Q: What does GFN1-xTB (tight binding) give for Ga₃Al₃As₅Sb [P3m1, no. 156] (+2% biaxial strain in the (0001) plane)?
A: The cell volume per atom is 24.3 A^3/atom.

Q: What does revPBE give for ZnSnN₂ [P3m1, no. 156]?
A: The cell volume per atom is 14.6 A^3/atom.

Q: What does SevenNet-l3i5 (machine-learned potential) give for CrPbO₄ [Cmmm, no. 65] (+1% biaxial strain in the (001) plane)?
A: The cell volume per atom is 12.4 A^3/atom.
As measured, unstrained CrPbO4 (P21/c) has a volume of 14.67 Å³/atom (diffraction).

Task: estimate the r²SCAN result for Sr2Pd2In [C2/c] (+3% biaxial strain in the (100) plane).
Answer: cell volume per atom 26.6 A^3/atom
Experiment gives unstrained Sr2Pd2In (C2/c) a volume of 25.54 Å³/atom (diffraction).

Q: What does MACE-MPA-0+D3(BJ) (machine-learned potential) give for NaBH₈O₇ [P1̄, no. 2]?
A: The cell volume per atom is 8.7 A^3/atom.
Experimentally, NaBH8O7 (P-1) has a volume of 8.69 Å³/atom (diffraction).

Q: What does GGA-PBE give for TiMo [Cmmm, no. 65] (+1% uniaxial strain along [001])?
A: The cell volume per atom is 16.0 A^3/atom.

Q: What does r²SCAN give for HfZr₂TiS₈ [I4̄2m, no. 121]?
A: The cell volume per atom is 20.5 A^3/atom.

Q: What does MACE-MPA-0 (machine-learned potential) give for Ge₂Si [P3m1, no. 156]?
A: The cell volume per atom is 22.5 A^3/atom.

Task: estimate the GGA-PBEsol result for Zr₄O₇Se [Pmm2, no. 25].
Answer: cell volume per atom 13.5 A^3/atom

Q: What does PET-OMat-S (machine-learned potential) give for Li₂In [Cmcm, no. 63]?
A: The cell volume per atom is 18.7 A^3/atom.

Q: What does GGA-PBEsol give for VMoN₂ [P3̄m1, no. 164]?
A: The cell volume per atom is 9.1 A^3/atom.

Q: What does AM05 give for Si3P4 [I-43d]?
A: The cell volume per atom is 18.0 A^3/atom.

Q: What does GGA-PBEsol give for In2Al2P3As [Pm]?
A: The cell volume per atom is 23.4 A^3/atom.

Q: What does GGA-PBE give for KCu₂Se₂ [I4/mmm, no. 139] (at 1.5 GPa)?
A: The cell volume per atom is 21.3 A^3/atom.
Measurements on KCu2Se2 (Fmmm) at ambient pressure find a volume of 21.91 Å³/atom (diffraction).

Q: What does GFN1-xTB (tight binding) give for PtS2 [P-3m1] (+1% uniaxial strain along [1-100])?
A: The cell volume per atom is 16.7 A^3/atom.
When unstrained PtS2 (P-3m1) is measured, the volume is 18.26 Å³/atom (diffraction).

Task: estimate the GGA-PBE result for Ni₂₁In₂P₆ [Fm3̄m, no. 225].
Answer: cell volume per atom 11.8 A^3/atom

Q: What does MACE-MPA-0 (machine-learned potential) give for Ir₃Co₅Si₈ [Cm, no. 8]?
A: The cell volume per atom is 12.8 A^3/atom.

Q: What does GGA-PBEsol give for In8P3As5 [Pm] (Pm order with 54% unlike pairs)?
A: The cell volume per atom is 27.0 A^3/atom.

Task: estimate the PET-OMat-S (machine-learned potential) result for CdZn2O3 [P63mc].
Answer: cell volume per atom 13.8 A^3/atom

Q: What does PET-OMat-S+D3(BJ) (machine-learned potential) give for MgCdSSe [R3m, no. 160]?
A: The cell volume per atom is 25.5 A^3/atom.

Q: What does PBE+D3(BJ) give for Zr₄SSe₆Te [P3m1, no. 156] (+1% biaxial strain in the (0001) plane)?
A: The cell volume per atom is 24.9 A^3/atom.

Q: What does rev-vdW-DF2 give for MoReS2Se2 [P-6m2] (+1% biaxial strain in the (0001) plane)?
A: The cell volume per atom is 18.9 A^3/atom.

Q: What does MACE-MPA-0 (machine-learned potential) give for Mg3Zn4O7 [R3m] (R3m order with 29% unlike pairs)?
A: The cell volume per atom is 12.3 A^3/atom.

Task: estimate the rSCAN result for ellisite (Tl3AsS3) [R3m].
Answer: cell volume per atom 27.6 A^3/atom
Experiment gives Tl3AsS3 (R3m) a volume of 26.41 Å³/atom (diffraction).

Task: estimate the GGA-PBEsol result for HgInGaSe₄ [Aem2, no. 39].
Answer: cell volume per atom 26.5 A^3/atom

Task: estimate the PET-OMat-S (machine-learned potential) result for CoB [Pnma, no. 62].
Answer: cell volume per atom 7.8 A^3/atom
Experiment gives CoB (Pnma) a volume of 7.86 Å³/atom (diffraction).

Task: estimate the GGA-PBEsol result for LiBiZr₂O₆ [R3, no. 146].
Answer: cell volume per atom 13.1 A^3/atom

Task: estimate the SevenNet-l3i5 (machine-learned potential) result for SrMn₂As₂ [P3̄m1, no. 164] (+1.6% biaxial strain in the (0001) plane).
Answer: cell volume per atom 21.7 A^3/atom

Q: What does GGA-PBE give for W₃TlO₉ [P6mm, no. 183] (-1.2% biaxial strain in the (10-10) plane)?
A: The cell volume per atom is 14.1 A^3/atom.

Q: What does DFT-LDA give for InGa₂PAs₂ [Imm2, no. 44] (-1% biaxial strain in the (001) plane)?
A: The cell volume per atom is 23.0 A^3/atom.

Q: What does GGA-PBE give for rutile MnF2 [P42/mnm] (remark: not the ground state)?
A: The cell volume per atom is 13.8 A^3/atom.
In experiments on it, the volume is 13.11 Å³/atom (diffraction).

Q: What does PBE+D3(BJ) give for Mo2S2SeTe [P3m1]?
A: The cell volume per atom is 19.4 A^3/atom.